Computed values

Within PBEsol, InFeY in C2/m, #12 (at a pressure of 4 GPa) is found to have a total magnetic moment per atom of 0.14 μB/atom. MgHg2ZnTe4 in R3m was studied in PBEsol+U (remark: doubtful: the gap is so narrow that the bands may be crossed or inverted), where its calculated smallest direct gap equals 0.108 eV. Within HSE06, SnIn5AsP2Te in P1, #1 is found to have a calculated E_gap of 0.60 eV. Within PBEsol+DMFT, Fe4PdPt3 in P4mm, #99 is found to have a long-time d-shell moment in the paramagnet (maximum over sites) of 2.566 μ_B and a largest unscreened (instantaneous) d-shell local moment of 2.804 μ_B. C52H62Si2 in P-1, #2 (at a pressure of 3 GPa) was studied in rVV10 (remark: doubtful: the cell isn't fully relaxed), where its calculated E_gap equals 0.49 eV. Within SevenNet-l3i5 (machine-learned potential), Cu2Sc2Sr3O5Se2 in I4/mmm, #139 (remark: without LO-TO splitting) is found to have a highest phonon wavenumber at q = 0 (without LO–TO splitting) of 711 1/cm. Within M06-SX, ZrAg2MgSe4 in I-4, #82 (+2.4% biaxial strain parallel to (001)) is found to have a calculated smallest direct gap of 3.425 eV and a harmonic mean of the directional hole effective masses of 1.025 m0. Within Stillinger-Weber (force field), ordered Cd0.75Hg0.25Se0.25S0.75 in Imm2, #44 is found to have a bulk modulus B of 60 GPa. TiW2SiC4 in P3m1, #156 was studied in PBEsol, where its enthalpy of formation equals 0.22 eV atom⁻¹. GaFePdHf in F-43m, #216 was studied in r²SCAN (remark: not the ground state), where its electronic DOS in a window of about ±0.2 eV centered on the Fermi energy equals 0.539 states/eV per atom, its average band velocity magnitude at E_F equals 3.956 10⁵ m/s, its spin polarization ratio near the Fermi energy equals -8.86 %, its G_Hill equals 53.58 GPa, its Young's modulus E in the Hill approximation equals 143.2 GPa and its elastic constant C11 equals 195.5 GPa. Within vdW-DF-cx, AuRhV in I4mm, #107 is found to have a calculated E_gap of 0.00 eV. Within PBEsol, greenockite (cadmium sulphide) is found to have a calculated smallest direct gap of 1.086 eV. In experiments on it, the band gap is 2.58 eV (at 1.3 K).